Relaxed structures from a DFT study of interstitial As in ZnS (F-43m)

They can include metastable forms and reference structures, such as a clean host or a free molecule. Learned potentials proposed many of the starting structures, and made any amorphous part.

A periodic cell (AsS27Zn27, charge +2, atomic moments summing to 0.6 μB), relaxed in r2SCAN with forces of up to 0.17 eV/Å left:
55
Lattice="-8.0852 0 8.0852 0 8.0852 8.0852 -8.0852 8.0852 0" pbc="T T T"
Zn -2.747 5.393 2.71
Zn -8.097 10.724 2.758
S -6.522 6.752 3.756
S -4.042 3.967 4.018
S -9.441 9.333 4.086
Zn -7.584 8.434 4.973
Zn -5.234 5.447 5.266
Zn -10.752 10.79 5.398
As -8.156 6.129 5.93
S -6.903 4.212 6.656
S -4.046 6.756 6.704
S -12.195 9.496 6.703
S -9.437 12.137 6.715
S -6.707 9.435 6.761
S -9.906 6.357 7.236
Zn -2.69 5.42 8.037
Zn -5.385 8.051 8.082
Zn -2.757 10.7 8.089
Zn -13.433 10.815 8.136
Zn -8.11 10.813 8.052
Zn -5.447 13.466 8.061
Zn -10.914 8.288 8.177
Zn -8.147 5.285 8.569
S -12.138 6.72 9.379
S -14.86 9.496 9.359
S -9.435 9.476 9.425
S -6.748 12.094 9.414
S -12.154 12.204 9.409
S -9.438 14.833 9.392
S -6.741 6.763 9.5
S -4.072 9.364 9.464
S -9.544 3.865 9.574
Zn -13.35 8.227 10.577
Zn -10.812 10.825 10.726
Zn -8.095 13.479 10.672
Zn -8.139 8.119 10.807
Zn -5.427 10.748 10.759
Zn -13.49 13.488 10.835
Zn -10.789 16.114 10.767
S -9.469 6.731 12.102
S -6.774 9.443 12.137
S -12.124 9.47 12.082
S -14.852 12.11 12.125
S -9.48 12.168 12.082
S -12.146 14.829 12.169
Zn -8.109 5.411 13.449
Zn -10.792 8.111 13.429
Zn -8.194 10.743 13.401
Zn -13.494 10.779 13.437
Zn -5.448 8.09 13.478
Zn -11.012 13.32 13.451
S -9.465 9.433 14.803
S -14.848 14.813 14.807
S -12.227 12.013 14.864
Zn -8.102 8.092 16.12

A periodic cell (AsS27Zn27, charge +3), relaxed in r2SCAN:
55
Lattice="-8.0852 0 8.0852 0 8.0852 8.0852 -8.0852 8.0852 0" pbc="T T T"
Zn -2.76 2.747 0.074
As -7.223 6.951 1.552
Zn -0.101 2.756 2.749
Zn -2.775 0.077 2.788
S -6.823 6.749 3.947
S -4.047 4.034 4.014
S -9.461 9.447 4.059
Zn -0.048 5.368 5.324
Zn -2.71 2.721 5.392
Zn -5.334 5.318 5.404
Zn -10.868 5.441 5.449
Zn -2.71 8.028 5.365
Zn -8.169 8.132 5.423
Zn -5.475 10.814 5.428
S -6.772 4.042 6.718
S -9.441 6.716 6.723
S -4.072 6.736 6.727
S -12.125 9.414 6.72
S -6.759 9.401 6.731
S -9.421 12.122 6.729
Zn -7.829 0.411 7.485
Zn -5.283 2.797 7.954
Zn -2.746 5.326 7.987
Zn -10.743 8.097 8.048
Zn -8.091 5.422 8.088
Zn -5.428 8.079 8.093
Zn -8.131 10.727 8.056
S -9.432 4.05 9.41
S -12.098 6.729 9.414
S -6.756 6.737 9.429
S -9.455 9.421 9.437
S -4.058 9.399 9.426
S -12.142 12.13 9.432
S -6.761 12.064 9.45
S -14.886 9.368 9.456
S -9.456 14.733 9.614
Zn -10.823 10.742 10.733
Zn -10.755 5.377 10.782
Zn -5.435 5.405 10.76
Zn -8.094 8.085 10.764
Zn -13.161 8.174 10.828
Zn -5.371 10.719 10.811
Zn -8.196 13.026 10.981
S -9.446 6.743 12.112
S -6.776 9.428 12.136
S -14.835 12.115 12.104
S -12.155 14.798 12.107
S -12.113 9.498 12.223
S -9.614 12.003 12.267
Zn -5.347 8.118 13.392
Zn -8.101 10.773 13.471
S -9.574 9.502 14.778
S -12.17 12.113 14.841
S -14.797 14.798 14.752
Zn -13.434 13.435 16.168

A periodic cell (AsS27Zn27, charge +3), relaxed in r2SCAN with forces of up to 0.12 eV/Å left:
55
Lattice="-8.0852 0 8.0852 0 8.0852 8.0852 -8.0852 8.0852 0" pbc="T T T"
Zn -5.449 5.408 0.047
Zn -2.729 5.414 2.77
S -4.034 3.995 4.042
S -6.751 6.671 4.064
S -9.365 9.394 4.113
As -7.016 9.594 4.315
Zn -5.36 5.314 5.422
Zn -0.054 5.406 5.449
Zn -2.634 8.031 5.417
Zn -2.732 2.737 5.464
Zn -8.258 7.667 5.529
S -6.744 4.009 6.745
S -4.03 6.7 6.718
S -12.11 9.39 6.724
S -6.785 9.417 6.668
S -9.439 12.114 6.756
S -9.567 6.603 6.883
Zn -5.337 2.699 8.023
Zn -0.01 8.034 8.029
Zn -8.039 5.353 8.09
Zn -5.297 7.978 8.128
Zn -10.829 8.118 8.149
Zn -2.676 10.698 8.088
Zn -8.151 10.824 8.133
Zn -10.783 13.467 8.088
S -9.542 4.113 9.377
S -6.735 6.71 9.436
S -14.797 9.401 9.381
S -9.41 9.399 9.435
S -4.04 9.406 9.443
S -12.106 12.083 9.418
S -6.728 12.079 9.437
S -9.397 14.78 9.415
S -12.138 6.705 9.457
Zn -8.056 2.884 10.364
Zn -5.274 5.433 10.685
Zn -13.424 8.027 10.742
Zn -2.717 7.974 10.686
Zn -10.721 10.787 10.747
Zn -8.068 8.088 10.795
Zn -5.405 10.751 10.804
Zn -8.11 13.4 10.753
S -9.4 6.71 12.121
S -12.068 9.396 12.124
S -6.73 9.402 12.132
S -9.423 12.091 12.142
S -12.112 14.802 12.139
S -14.833 12.038 12.157
Zn -10.779 13.431 13.438
Zn -5.396 8.084 13.468
Zn -8.067 10.75 13.466
Zn -13.081 10.904 13.533
S -9.419 9.413 14.823
S -14.804 14.788 14.802
S -12.054 12.194 14.949

A periodic cell (AsS27Zn27, charge +2, atomic moments summing to 0.7 μB), relaxed in r2SCAN with forces of up to 0.19 eV/Å left:
55
Lattice="-8.0852 0 8.0852 0 8.0852 8.0852 -8.0852 8.0852 0" pbc="T T T"
Zn -2.979 5.205 2.63
Zn -5.352 2.752 2.652
Zn -5.474 8.095 2.692
S -6.763 6.717 4.034
S -9.429 9.43 4.019
S -4.102 3.971 4.118
Zn -8.091 8.091 5.349
Zn -5.423 5.42 5.388
Zn -13.418 8.043 5.414
Zn -10.751 10.739 5.388
Zn -8.082 13.447 5.391
S -6.732 4.021 6.718
S -9.432 6.747 6.722
S -3.97 6.701 6.678
S -12.145 9.448 6.734
S -6.718 9.431 6.68
S -9.426 12.085 6.736
Zn -5.194 8.186 7.894
Zn -10.787 2.747 8.039
Zn -8.092 5.353 7.997
Zn -10.9 8.04 7.986
Zn -7.998 10.802 8
Zn -5.487 13.465 8.011
Zn -5.409 2.694 8.093
Zn -10.747 13.472 8.083
S -6.402 6.637 9.174
S -9.449 4.062 9.438
S -12.253 6.719 9.398
S -14.852 9.441 9.413
S -4.016 9.468 9.409
S -12.069 12.07 9.393
S -6.764 12.112 9.427
S -9.43 14.831 9.402
S -9.46 9.397 9.479
As -9.19 7.151 10.16
Zn -7.086 8.301 10.509
Zn -2.675 8.098 10.744
Zn -8.096 2.695 10.766
Zn -13.348 13.416 10.771
Zn -8.11 13.5 10.755
Zn -10.82 10.812 10.855
S -12.208 9.464 12.097
S -9.437 12.146 12.114
S -14.852 12.191 12.055
S -12.104 14.836 12.101
S -6.62 9.523 12.223
S -9.74 6.643 12.253
Zn -13.524 10.862 13.426
Zn -10.899 8.254 13.522
Zn -8.144 10.835 13.477
Zn -10.79 13.487 13.461
S -9.444 9.464 14.806
S -12.157 12.151 14.795
S -14.877 14.847 14.77
Zn -8.11 8.112 16.152

A periodic cell (AsS27Zn27, charge +2, atomic moments summing to 0.6 μB), relaxed in r2SCAN with forces of up to 0.13 eV/Å left:
55
Lattice="-8.0852 0 8.0852 0 8.0852 8.0852 -8.0852 8.0852 0" pbc="T T T"
Zn -2.653 2.678 0.048
As -7.095 6.097 1.421
Zn -5.351 2.711 2.74
Zn -0.011 2.702 2.703
Zn -2.698 5.39 2.694
Zn -2.737 0.101 2.816
Zn -5.391 8.118 2.756
Zn -8.434 5.717 3.497
S -4.085 4.098 4.058
S -9.426 9.464 4.101
S -6.702 6.88 4.371
Zn -5.344 0.082 5.269
Zn -8.05 2.677 5.446
Zn -2.743 2.743 5.386
Zn -10.81 5.403 5.441
Zn -2.7 8.044 5.391
Zn -5.429 10.748 5.362
Zn -5.354 5.365 5.543
Zn -8.167 8.22 5.601
S -12.15 9.449 6.721
S -9.446 12.159 6.699
S -6.76 4.024 6.796
S -9.476 6.73 6.799
S -4.004 6.749 6.818
S -6.71 9.473 6.825
Zn -7.967 0.117 7.894
Zn -8.223 10.742 8.007
Zn -8.095 5.401 8.131
Zn -10.828 8.124 8.088
Zn -5.389 8.082 8.137
Zn -13.481 10.771 8.101
Zn -10.818 13.39 8.081
S -6.658 12.02 9.213
S -12.166 6.712 9.426
S -9.467 9.432 9.436
S -9.437 4.033 9.455
S -6.741 6.741 9.453
S -14.839 9.402 9.451
S -4.023 9.433 9.463
S -12.153 12.108 9.45
S -9.428 14.716 9.517
Zn -5.408 5.394 10.776
Zn -8.098 8.095 10.764
Zn -10.837 10.752 10.755
S -9.45 6.747 12.1
S -6.764 9.476 12.085
S -14.813 12.102 12.113
S -12.104 14.8 12.113
S -12.122 9.402 12.151
S -9.515 12.022 12.232
Zn -8.106 5.376 13.382
S -14.772 14.837 14.634
S -9.455 9.41 14.813
S -12.058 12.011 14.759
Zn -13.247 13.533 15.854

A periodic cell (AsS27Zn27, atomic moments summing to 0.5 μB), relaxed in r2SCAN with forces of up to 0.27 eV/Å left:
55
Lattice="-8.0852 0 8.0852 0 8.0852 8.0852 -8.0852 8.0852 0" pbc="T T T"
Zn -2.697 5.3 2.666
Zn -8.043 5.415 2.657
S -4.081 3.905 3.992
S -6.694 6.713 4.041
S -9.409 9.387 4.024
As -2.564 6.493 5.175
Zn -8.033 2.768 5.355
Zn -5.408 5.29 5.363
Zn -10.762 5.405 5.386
Zn -8.058 8.065 5.376
Zn -10.764 10.742 5.367
Zn -8.008 13.39 5.388
S -9.399 6.718 6.735
S -12.109 9.392 6.729
S -6.717 9.427 6.713
S -9.397 12.057 6.742
S -6.727 3.999 6.759
S -4.28 6.537 6.959
Zn -10.796 2.75 8.116
Zn -13.463 5.411 8.101
Zn -8.058 5.381 8.094
Zn -10.751 8.068 8.073
Zn -5.408 8.134 8.091
Zn -13.464 10.733 8.082
Zn -8.06 10.755 8.07
Zn -10.771 13.406 8.105
S -9.396 3.982 9.407
S -12.08 6.719 9.446
S -6.674 6.736 9.389
S -14.801 9.375 9.433
S -9.429 9.447 9.42
S -4.017 9.412 9.404
S -12.142 12.091 9.426
S -6.725 12.108 9.408
S -9.425 14.8 9.396
Zn -7.955 8.21 10.656
Zn -5.402 10.722 10.727
Zn -10.736 10.862 10.732
Zn -13.428 8.063 10.789
Zn -16.141 10.747 10.768
Zn -13.47 13.467 10.772
Zn -10.766 16.152 10.757
S -8.912 6.426 11.634
S -12.193 9.611 12.031
S -6.722 9.437 12.135
S -14.765 12.055 12.106
S -9.398 12.161 12.105
S -12.113 14.808 12.114
Zn -10.702 8.732 13.429
Zn -13.476 10.832 13.514
Zn -13.463 16.153 13.459
S -12.113 12.154 14.834
S -14.814 14.797 14.804
S -9.315 9.603 14.915
Zn -16.154 16.147 16.151

A periodic cell (AsS27Zn27, charge +3), relaxed in r2SCAN with forces of up to 0.10 eV/Å left:
55
Lattice="-8.0852 0 8.0852 0 8.0852 8.0852 -8.0852 8.0852 0" pbc="T T T"
Zn -0.587 0.417 0.23
As -6.538 6.963 0.914
Zn -2.697 5.341 2.747
Zn -8.123 5.386 2.738
Zn -0.143 2.82 2.798
Zn -5.358 8.214 3.025
S -4.086 4.058 4.033
S -9.471 9.442 4.041
S -6.768 6.752 4.079
Zn -5.329 0.102 5.311
Zn -8.035 2.771 5.329
Zn -0.121 5.346 5.333
Zn -10.727 5.474 5.301
Zn -5.451 10.772 5.348
Zn -2.712 2.743 5.369
Zn -5.395 5.39 5.42
Zn -8.14 8.132 5.425
Zn -2.735 8.05 5.386
S -6.78 4.074 6.74
S -9.466 6.756 6.737
S -4.08 6.767 6.728
S -12.145 9.481 6.704
S -6.753 9.454 6.716
S -9.468 12.149 6.743
Zn -5.254 13.074 7.895
Zn -5.366 2.782 7.995
Zn -2.782 5.391 8.037
Zn -10.778 8.177 7.997
Zn -8.138 10.763 8.036
Zn -8.102 5.445 8.078
Zn -5.427 8.115 8.073
Zn -2.728 10.797 8.076
S -9.472 4.064 9.396
S -12.243 6.777 9.351
S -6.766 6.769 9.411
S -14.822 9.404 9.391
S -9.457 9.432 9.406
S -4.061 9.457 9.402
S -12.175 12.147 9.422
S -6.745 12.114 9.396
S -9.528 14.831 9.455
Zn -5.434 5.438 10.733
Zn -8.1 8.11 10.743
Zn -10.765 10.838 10.688
Zn -2.804 8.143 10.829
Zn -5.387 10.767 10.787
S -9.465 6.764 12.1
S -6.765 9.437 12.106
S -9.434 12.134 12.079
S -14.839 12.159 12.115
S -12.173 14.821 12.112
S -12.043 9.527 12.153
S -11.999 12.034 14.635
S -9.5 9.533 14.687
S -14.692 14.771 14.818

A periodic cell (AsS64Zn64, charge -1), relaxed in r2SCAN:
129
Lattice="-10.7802 0 10.7802 0 10.7802 10.7802 -10.7802 10.7802 0" pbc="T T T"
Zn -2.698 -0.001 2.697
Zn -5.387 2.695 2.704
Zn -8.06 5.427 2.724
Zn -10.779 8.095 2.704
Zn -8.076 10.78 2.709
Zn -10.777 13.464 2.69
S -4.036 4.042 4.034
S -6.694 6.773 4.016
S -12.128 12.12 4.045
S -9.433 9.437 4.055
Zn -5.39 0 5.389
Zn -8.08 2.694 5.385
Zn -2.704 2.696 5.384
Zn -10.772 5.399 5.398
Zn -5.379 5.423 5.378
Zn -13.478 8.086 5.404
Zn -8.061 8.075 5.375
Zn -10.788 10.778 5.408
Zn -8.141 13.495 5.445
Zn -10.784 16.133 5.422
Zn -5.674 10.932 5.674
S -6.717 4.037 6.716
S -9.412 6.73 6.727
S -4.011 6.779 6.682
S -14.817 12.115 6.737
S -12.13 9.425 6.758
S -9.476 12.136 6.782
S -12.155 14.82 6.75
S -6.878 9.416 6.879
Zn -5.385 2.694 8.077
Zn -8.07 5.375 8.068
Zn -2.726 5.431 8.051
Zn -16.177 8.087 8.089
Zn -10.771 8.065 8.093
Zn -5.37 8.071 8.053
Zn -13.48 10.771 8.11
Zn -2.71 10.78 8.07
Zn -10.813 13.52 8.104
Zn -5.441 13.501 8.15
Zn -8.098 16.2 8.103
Zn -8.182 10.785 8.184
S -12.083 6.549 9.279
S -9.396 3.981 9.392
S -6.723 6.728 9.406
S -14.816 9.396 9.431
S -4.056 9.438 9.429
S -17.486 12.095 9.42
S -12.17 12.192 9.427
S -14.832 14.847 9.415
S -9.447 14.85 9.45
S -12.142 17.537 9.422
S -9.479 9.416 9.48
S -6.781 12.136 9.479
Zn -13.449 7.891 10.604
Zn -10.744 5.333 10.742
Zn -5.398 5.398 10.769
Zn -18.844 8.106 10.8
Zn -8.088 8.062 10.765
Zn -2.706 8.098 10.775
Zn -16.128 10.758 10.796
Zn -5.407 10.778 10.787
Zn -10.817 10.954 10.823
Zn -18.845 13.436 10.759
Zn -13.496 13.536 10.795
Zn -8.098 13.524 10.815
Zn -2.69 13.464 10.776
Zn -10.786 16.217 10.782
Zn -5.413 16.151 10.796
As -11.724 9.03 11.744
S -12.111 4.016 12.11
S -9.267 6.539 12.077
S -14.837 6.672 12.089
S -17.491 9.445 12.145
S -6.758 9.425 12.127
S -20.206 12.111 12.125
S -4.045 12.12 12.128
S -14.889 12.228 12.129
S -17.495 14.785 12.098
S -12.137 14.867 12.134
S -14.834 17.526 12.127
S -9.425 17.536 12.139
S -12.129 20.213 12.128
S -9.424 12.198 12.171
S -6.745 14.827 12.158
S -13.262 9.168 13.313
Zn -13.452 5.391 13.454
Zn -10.584 7.868 13.456
Zn -5.406 8.088 13.476
Zn -16.001 8.199 13.472
Zn -8.112 10.77 13.478
Zn -16.223 13.505 13.517
Zn -10.799 13.537 13.494
Zn -18.795 16.065 13.51
Zn -13.493 16.191 13.488
Zn -13.893 11.154 13.886
S -12.069 6.648 14.838
S -9.429 9.395 14.817
S -6.739 12.114 14.818
S -20.225 14.798 14.842
S -14.844 14.839 14.841
S -9.419 14.846 14.832
S -17.521 17.506 14.83
S -12.13 17.523 14.832
S -14.824 20.204 14.823
S -17.591 12.181 14.866
S -12.137 12.234 14.887
S -15.218 9.548 15.211
Zn -13.455 8.204 15.969
Zn -10.806 10.757 16.118
Zn -8.09 8.085 16.177
Zn -13.519 13.512 16.224
Zn -16.191 16.176 16.19
S -12.148 9.443 17.486
S -9.424 12.092 17.48
S -17.542 14.836 17.546
S -12.102 14.791 17.5
S -20.221 17.519 17.525
S -14.831 17.506 17.521
S -17.513 20.202 17.512
S -14.868 12.184 17.592
Zn -10.802 8.106 18.84
Zn -10.762 13.434 18.84
Zn -13.511 16.073 18.803
Zn -18.861 21.554 18.857
S -12.126 12.11 20.203
S -14.841 14.807 20.233
S -17.522 17.521 20.225
S -20.21 20.203 20.208
Zn -21.556 21.555 21.554

A periodic cell (AsS64Zn64, charge +1), relaxed in r2SCAN:
129
Lattice="-10.7802 0 10.7802 0 10.7802 10.7802 -10.7802 10.7802 0" pbc="T T T"
Zn -2.834 2.795 0.041
Zn -5.378 5.373 0.033
As -9.864 10.093 0.528
Zn -5.435 2.729 2.733
Zn -0.037 2.661 2.678
Zn -8.091 5.393 2.713
Zn -2.902 0.061 2.856
S -6.725 6.737 4.045
S -9.429 9.432 4.034
S -12.141 12.108 4.035
S -4.032 4.046 4.051
Zn -5.43 0.026 5.428
Zn -8.094 2.724 5.391
Zn -5.378 5.399 5.4
Zn -8.092 8.073 5.388
Zn -5.388 10.744 5.377
Zn -10.778 10.77 5.392
Zn -13.46 13.493 5.4
Zn -8.09 13.462 5.391
S -6.729 4.047 6.741
S -9.444 6.736 6.731
S -4.026 6.743 6.744
S -12.125 9.425 6.726
S -6.751 9.425 6.727
S -14.8 12.126 6.73
S -9.438 12.117 6.732
S -12.11 14.827 6.746
Zn -7.946 0.116 7.983
Zn -2.823 10.762 7.974
Zn -10.769 2.716 8.063
Zn -5.326 2.733 8.058
Zn -8.093 5.399 8.065
Zn -16.14 8.07 8.07
Zn -10.783 8.084 8.084
Zn -5.426 8.066 8.061
Zn -13.46 10.776 8.081
Zn -8.092 10.776 8.083
Zn -10.774 13.468 8.088
Zn -5.418 13.476 8.071
Zn -13.443 16.193 8.088
Zn -8.087 16.15 8.077
S -9.437 4.034 9.417
S -12.122 6.72 9.427
S -6.753 6.726 9.427
S -14.802 9.417 9.418
S -9.435 9.425 9.429
S -4.088 9.424 9.417
S -17.428 12.144 9.411
S -12.12 12.122 9.431
S -6.748 12.126 9.426
S -14.788 14.84 9.43
S -9.433 14.821 9.431
S -12.11 17.553 9.461
Zn -7.992 2.749 10.676
Zn -2.88 7.943 10.745
Zn -1.216 10.721 10.736
Zn -5.436 5.339 10.752
Zn -10.779 5.387 10.776
Zn -18.66 7.948 10.838
Zn -13.457 8.079 10.773
Zn -8.093 8.082 10.777
Zn -16.11 10.771 10.778
Zn -10.775 10.778 10.778
Zn -5.428 10.779 10.783
Zn -13.457 13.477 10.778
Zn -8.092 13.472 10.779
Zn -10.769 16.16 10.784
S -12.128 4.016 12.112
S -14.782 6.711 12.128
S -9.435 6.723 12.123
S -12.118 9.426 12.124
S -6.749 9.421 12.132
S -14.794 12.127 12.128
S -9.432 12.124 12.13
S -4.108 12.149 12.149
S -17.525 14.802 12.137
S -12.122 14.827 12.127
S -6.759 14.825 12.137
S -14.923 17.426 12.144
S -9.418 17.514 12.116
S -17.401 9.397 12.152
S -19.981 12.172 12.154
S -12.602 20.014 12.367
Zn -10.784 18.884 13.449
Zn -13.448 5.383 13.49
Zn -8.096 5.378 13.472
Zn -16.087 8.047 13.513
Zn -10.772 8.086 13.469
Zn -5.424 8.067 13.484
Zn -13.456 10.776 13.475
Zn -8.092 10.778 13.476
Zn -16.145 13.473 13.468
Zn -10.78 13.472 13.471
Zn -13.475 16.169 13.473
Zn -18.716 10.723 13.565
S -12.102 6.731 14.828
S -14.774 9.42 14.847
S -9.434 9.427 14.829
S -12.12 12.124 14.828
S -6.764 12.134 14.838
S -20.223 14.771 14.79
S -14.816 14.822 14.817
S -9.444 14.825 14.822
S -17.542 17.495 14.828
S -12.126 17.517 14.811
S -17.469 12.144 14.853
S -14.924 20.179 14.907
Zn -13.432 8.076 16.189
Zn -8.093 8.077 16.167
Zn -10.773 10.783 16.166
Zn -13.475 13.476 16.156
Zn -21.543 16.147 16.155
Zn -16.172 16.162 16.161
Zn -10.793 16.177 16.163
Zn -13.473 18.857 16.168
S -12.108 9.452 17.549
S -14.877 12.145 17.463
S -9.435 12.137 17.524
S -17.532 14.817 17.5
S -12.131 14.82 17.507
S -20.219 17.508 17.523
S -14.815 17.497 17.499
S -17.507 20.183 17.511
Zn -13.474 16.17 18.857
Zn -21.548 18.869 18.864
S -12.413 12.297 20.058
S -19.862 20.102 20.06
S -14.871 14.851 20.183
S -17.449 17.445 20.175

A periodic cell (AsS64Zn64, charge +3), relaxed in r2SCAN:
129
Lattice="-10.7802 0 10.7802 0 10.7802 10.7802 -10.7802 10.7802 0" pbc="T T T"
As -0.855 0.861 0.854
Zn -5.441 2.745 2.717
Zn -8.033 10.682 2.737
Zn -8.024 5.343 2.755
Zn -10.679 7.977 2.908
Zn -2.973 0.224 2.971
S -4.041 4.049 4.04
S -6.734 6.754 4.04
S -9.421 9.441 4.092
S -12.116 12.155 4.088
Zn -5.427 0.016 5.424
Zn -8.079 2.709 5.375
Zn -2.719 2.745 5.44
Zn -10.782 5.357 5.425
Zn -5.391 5.393 5.39
Zn -13.464 8.088 5.418
Zn -8.068 8.066 5.436
Zn -10.784 10.783 5.45
Zn -8.063 13.446 5.391
S -6.736 4.043 6.735
S -9.443 6.727 6.74
S -4.041 6.755 6.732
S -12.129 9.428 6.746
S -6.737 9.445 6.735
S -14.822 12.128 6.739
S -9.422 12.131 6.739
S -12.105 14.839 6.749
Zn -8.008 0.075 8.006
Zn -10.684 2.743 8.038
Zn -2.757 5.343 8.022
Zn -2.739 10.681 8.031
Zn -5.378 2.709 8.076
Zn -13.459 5.405 8.073
Zn -8.076 5.401 8.074
Zn -16.125 8.081 8.053
Zn -10.776 8.087 8.093
Zn -5.438 8.065 8.066
Zn -13.473 10.784 8.09
Zn -8.093 10.775 8.092
Zn -5.394 13.445 8.06
Zn -10.776 13.46 8.087
S -9.436 4.063 9.435
S -12.13 6.737 9.426
S -6.741 6.726 9.441
S -14.814 9.423 9.421
S -9.431 9.427 9.43
S -4.094 9.44 9.419
S -17.494 12.12 9.43
S -12.117 12.12 9.425
S -6.741 12.131 9.421
S -14.815 14.827 9.444
S -9.409 14.81 9.408
S -12.079 17.547 9.429
Zn -8.039 2.743 10.683
Zn -2.91 7.976 10.677
Zn -18.66 8.091 10.668
Zn -10.733 19.071 10.732
Zn -13.582 2.82 10.773
Zn -16.149 5.392 10.783
Zn -10.779 5.434 10.777
Zn -5.426 5.356 10.78
Zn -13.467 8.09 10.775
Zn -8.094 8.087 10.774
Zn -16.124 10.78 10.771
Zn -10.777 10.774 10.776
Zn -5.452 10.783 10.782
Zn -13.464 13.452 10.764
Zn -8.088 13.46 10.775
Zn -10.776 16.033 10.776
S -12.121 4.054 12.119
S -14.813 6.731 12.116
S -9.427 6.737 12.128
S -17.485 9.424 12.112
S -12.118 9.424 12.117
S -6.747 9.428 12.128
S -20.218 12.1 12.106
S -14.804 12.12 12.118
S -9.425 12.12 12.117
S -4.089 12.155 12.114
S -17.537 14.782 12.134
S -12.134 14.797 12.133
S -6.75 14.839 12.104
S -9.429 17.547 12.078
S -14.846 17.477 12.151
S -12.156 20.144 12.154
Zn -13.485 5.41 13.481
Zn -8.075 5.404 13.456
Zn -16.137 8.076 13.472
Zn -10.777 8.09 13.465
Zn -5.42 8.087 13.463
Zn -13.458 10.768 13.457
Zn -8.091 10.784 13.472
Zn -16.152 13.45 13.459
Zn -10.765 13.452 13.463
Zn -13.482 16.124 13.48
Zn -10.776 2.821 13.58
S -12.119 6.731 14.81
S -14.812 9.432 14.81
S -9.422 9.423 14.813
S -17.521 12.106 14.798
S -12.119 12.12 14.803
S -6.74 12.128 14.82
S -20.162 14.84 14.847
S -14.82 14.787 14.82
S -9.446 14.828 14.814
S -17.495 17.498 14.807
S -12.152 17.477 14.845
S -14.865 20.183 14.863
Zn -10.785 5.393 16.146
Zn -13.474 8.077 16.133
Zn -8.055 8.081 16.123
Zn -10.773 10.78 16.122
Zn -16.159 10.765 16.157
Zn -13.46 13.45 16.151
Zn -16.156 16.151 16.154
S -20.153 17.459 17.449
S -12.114 9.424 17.484
S -14.799 12.105 17.52
S -9.431 12.12 17.493
S -17.494 14.793 17.493
S -12.135 14.783 17.537
S -14.808 17.498 17.493
S -17.515 20.188 17.514
Zn -10.67 8.091 18.658
Zn -18.835 16.136 18.833
S -20.133 20.158 20.13
S -12.105 12.097 20.217
S -14.849 14.839 20.16
S -17.451 17.459 20.152

A periodic cell (AsS64Zn64, atomic moments summing to 0.6 μB), relaxed in r2SCAN:
129
Lattice="-10.7802 0 10.7802 0 10.7802 10.7802 -10.7802 10.7802 0" pbc="T T T"
Zn -2.696 2.689 0.006
Zn -2.715 5.382 2.719
Zn -10.773 8.084 2.694
Zn -13.473 10.778 2.699
Zn -10.794 13.467 2.717
S -6.669 6.752 3.937
S -9.436 9.499 4.003
S -4.059 4.033 4.06
S -12.139 12.122 4.064
Zn -7.863 8.35 5.257
Zn -2.703 2.696 5.395
Zn -5.419 5.411 5.376
Zn -10.769 10.796 5.409
As -9.057 6.467 5.965
S -6.765 4.037 6.743
S -4.056 6.742 6.726
S -14.847 12.14 6.732
S -9.436 12.162 6.74
S -12.136 14.832 6.735
S -12.156 9.463 6.754
S -6.665 9.539 6.778
S -10.049 6.434 7.887
Zn -8.087 0.002 8.088
Zn -10.778 2.692 8.093
Zn -5.404 2.7 8.079
Zn -13.434 5.427 8.1
Zn -2.706 5.403 8.079
Zn -16.17 8.089 8.094
Zn -5.381 8.088 8.086
Zn -0.002 8.089 8.087
Zn -13.518 10.819 8.086
Zn -2.697 10.779 8.09
Zn -8.086 10.851 8.095
Zn -10.79 13.499 8.092
Zn -8.084 16.176 8.092
Zn -8.037 5.259 8.3
Zn -11.028 8.381 8.434
S -4.04 9.435 9.44
S -14.849 9.462 9.445
S -17.526 12.135 9.433
S -12.152 12.148 9.429
S -6.711 12.15 9.444
S -14.845 14.836 9.417
S -9.431 14.826 9.441
S -12.133 17.519 9.431
S -6.715 6.758 9.46
S -9.405 9.563 9.519
S -9.444 3.893 9.584
S -12.322 6.775 9.648
Zn -16.156 5.385 10.774
Zn -10.819 5.376 10.806
Zn -18.864 8.091 10.784
Zn -8.102 8.094 10.784
Zn -2.696 8.089 10.784
Zn -16.185 10.814 10.774
Zn -10.824 10.84 10.815
Zn -5.388 10.781 10.789
Zn -0.006 10.779 10.783
Zn -13.508 13.496 10.761
Zn -8.081 13.476 10.78
Zn -16.169 16.174 10.791
Zn -10.787 16.172 10.783
Zn -13.605 8.161 10.912
Zn -18.84 13.405 10.876
S -9.447 6.74 12.125
S -6.733 9.429 12.134
S -17.523 9.462 12.116
S -14.833 12.145 12.127
S -9.411 12.1 12.101
S -4.037 12.119 12.134
S -17.509 14.827 12.147
S -12.152 14.816 12.107
S -6.711 14.803 12.105
S -14.835 17.526 12.119
S -9.429 17.514 12.125
S -12.128 20.209 12.131
S -12.155 4.023 12.169
S -14.862 6.724 12.171
S -12.148 9.469 12.16
S -20.239 12.106 12.164
Zn -16.151 8.133 13.434
Zn -10.834 13.377 13.373
Zn -8.066 16.148 13.438
Zn -13.508 16.173 13.446
Zn -8.091 5.401 13.472
Zn -10.791 8.092 13.473
Zn -18.849 10.821 13.468
Zn -13.499 10.809 13.489
Zn -8.082 10.773 13.477
Zn -16.155 13.496 13.488
Zn -5.385 13.468 13.475
Zn -16.168 18.869 13.481
S -9.395 14.625 14.626
S -12.137 6.741 14.823
S -9.437 9.43 14.823
S -14.83 9.452 14.827
S -12.144 12.123 14.826
S -6.718 12.102 14.817
S -17.506 12.151 14.828
S -20.219 14.829 14.822
S -14.814 14.828 14.833
S -17.519 17.52 14.827
S -12.16 17.506 14.778
S -14.808 20.201 14.831
Zn -10.848 15.922 15.879
Zn -10.783 5.398 16.169
Zn -13.483 8.094 16.166
Zn -8.086 8.088 16.173
Zn -16.123 10.848 16.169
Zn -10.785 10.782 16.168
Zn -8.087 13.443 16.15
Zn -18.859 13.501 16.169
Zn -13.468 13.485 16.186
Zn -16.167 16.175 16.173
Zn -13.472 18.838 16.183
Zn -16.164 21.544 16.167
S -12.132 9.431 17.518
S -9.436 12.119 17.518
S -14.8 12.153 17.537
S -17.511 14.829 17.529
S -12.115 14.818 17.502
S -20.214 17.517 17.522
S -14.822 17.515 17.533
S -17.517 20.21 17.522
Zn -16.15 13.496 18.881
S -12.135 12.117 20.218
S -14.799 14.828 20.214
S -17.512 17.517 20.223
S -20.215 20.213 20.216
